Calculated properties

With PBEsol+D3, we obtain for monoclinic cadmium metasilicate (+1% axial strain in the [010] direction) a computed minimum direct energy gap of 2.701 eV. In experiments on unstrained CdSiO3 (P21/c), the band gap is 5.1 eV (powder, 10 K, synchrotron UV-VUV luminescence excitation edge). With HSE06+D3, we obtain for alpha-carbon monoxide (-2.4% axial strain in the [001] direction) (remark: doubtful: the cells may differ in a second way, such as a distortion that only some of them made, so their differences needn't come from the stated change) a computed minimum direct energy gap of 7.982 eV. With HSE06, we obtain for CdZnGeSe₄ (I4̄) a computed minimum direct energy gap of 1.887 eV. Calculations on KAg₃ZnC₆N₆ (P312) (using the KAg₃CdC₆N₆ cell parameters) with evGW0@r2SCAN yield a computed minimum direct energy gap of 5.487 eV. Calculations on CTe₂ (carbon ditelluride) (Pa3̄) with rVV10 yield a computed minimum direct energy gap of 1.152 eV. Calculations on ZnS (zinc sulphide) (P3m1) (biaxial ε_∥ = +2%, (101̄0) plane) with HSE06 yield a computed minimum direct energy gap of 3.171 eV. Measurements on unstrained ZnS (sphalerite, F-43m) find a band gap of 3.6 eV (at Γ). Calculations on ScSeTe (P1̄) with HSE06 yield a computed minimum direct energy gap of 1.439 eV and a hole effective mass m_h* harmonically averaged over directions of 0.229 m0. Calculations on Cd6SSeTe4 (Cm) with DD-RSH-CAM+SOC yield a computed minimum direct energy gap of 1.660 eV. With HSE06+D3(BJ), we obtain for C10H9NO2 (P21) (at 4 GPa) a computed minimum direct energy gap of 3.748 eV. With HSE06, we obtain for Sc3Y2Ga2N7 (R3m) (at 12 GPa) a computed minimum direct energy gap of 1.994 eV. Calculations on Cs2U2O7 (C2/m) with HSE06 yield a computed minimum direct energy gap of 3.540 eV. With LDA, we obtain for Bi₄As₂Te₃ (P3̄m1) a computed minimum direct energy gap of 0.157 eV. Calculations on Ca2Ga2O5 (Ima2) (-2.4% uniaxial strain along [010]) with WC yield a computed minimum direct energy gap of 2.412 eV. With HSE06, we obtain for ZrSiC₂ (R3m) a computed minimum direct energy gap of 0.406 eV. Calculations on Zr2TiSn2Se10 (P3m1) with HSE03 yield a computed minimum direct energy gap of 0.838 eV. Calculations on GaAl₄N₂P₃ (R3m) with mBEEF (remark: doubtful: the gap is so narrow that the bands may be crossed or inverted) yield a computed minimum direct energy gap of 0.051 eV.